PbTi2SiO8 (P3m1, No. 156) by SevenNet-0 (machine-learned potential) => formation energy -2.34 eV per atom
AlCu (P-1, No. 2), under uniaxial strain of -1% in the [001] direction by EAM (force field) => volume 13.4 Å³ per atom; vs measured: unstrained AlCu (C2/m): volume = 14.03 Å³/atom (diffraction)